Calculations on ZnCo2B2 [Cmmm] with r²SCAN+rVV10 yield a net magnetization of 0.0 Bohr magnetons per atom. Calculations on CrSeS [C2/m] with r²SCAN+rVV10, averaged at 300 K yield a ⟨mh*⟩ of 0.57 m0. Calculations on VS3 [Ama2] with r²SCAN (remark: the magnetic order is undecided) yield a maximum atomic magnetic moment μ_max of 0.91 Bohr magnetons, a magnetization of 0.00 T and a lowest energy among non-FM spin configurations, referenced to FM of -0.9 meV per magnetic atom. With r²SCAN, we obtain for YCaB8 [Pmmm] an enthalpy of formation of -0.5 eV per atom. With r²SCAN, we obtain for Pd3Na [R-3m] a transport spin polarisation Pt (negative for minority spin) of 0.0 %, a ħω_p (minimum over directions) of 3.50 eV, a max. eigenvalue of the ωp tensor of 4.46 eV, a bulk resistivity times mean free path, ρ0λ of 13.5 10⁻¹⁶ Ω m², a product of bulk resistivity and mean free path along the most favourable axis of 11.9 10⁻¹⁶ Ω m² and a resistivity times electron mean free path along the axis where the product is largest of 18.6 10⁻¹⁶ Ω m². With r²SCAN, we obtain for PdLaKO3 [C2/m] a net magnetization of 0.0 Bohr magnetons per atom. With r²SCAN, we obtain for AuBa3 [R-3m] an enthalpy of formation of -0.4 eV per atom. Calculations on GaLiSi2O6 clinopyroxene [C2/c] with HSE yield an average volume per atom of 10 A^3/atom. Experimentally, it has a volume of 10.21 Å³/atom (diffraction). With r²SCAN+rVV10, we obtain for MgMoTeO6 [P21212] a frequency of the lowest Γ-point optical mode of 60 cm^-1, a frequency of the highest optical mode at the Γ point (LO–TO splitting included) of 985 cm^-1 and a smallest eigenvalue of the total (electronic + ionic) static dielectric tensor of 6.48. Calculations on SnCa2Sr3S6 [P1] with r²SCAN yield an average volume per atom of 26 A^3/atom. Calculations on InBiS3 [R3m] with r²SCAN yield an effective electron mass mn* in the direction of lowest mass of 0.32 m0, a largest principal value of the conduction-band effective mass tensor of 0.99 m0, an electron density-of-states effective mass of 0.43 m0, an energy separation to the next conduction band at the CBM of 0.83 eV, a minimum CB to CB+1 separation ΔE_min around the CBM of 0.72 eV and an effective hole mass mh* along the direction of smallest mass of 0.98 m0. Calculations on LaAu2Si2 [I4/mmm] with phonons alone in PBEsol, at 300 K yield an electron mean free path λ (300 K) of 11.5 nm. With GGA-PBEsol, we obtain for Ni3CdInS2 [R-3m] an electrical resistivity at 300 K of 22 micro-ohm cm. With r²SCAN, we obtain for LaCa2H2F5 [Imm2] a net magnetization of 0.0 Bohr magnetons per atom. Calculations on Ca3Cd2In [P4/mmm] with r²SCAN yield a volumetric mass density of 4.55 g/cm^3, a decomposition energy (negative if stable) of 8 meV/atom, a cohesive energy (E_coh) of 2.25 eV per atom and an electronic DOS g(EF) of 0.49 per eV per atom. Calculations on PdSiSe3 [C2/m] with rev-vdW-DF2 yield a net magnetization of 0.0 Bohr magnetons per atom.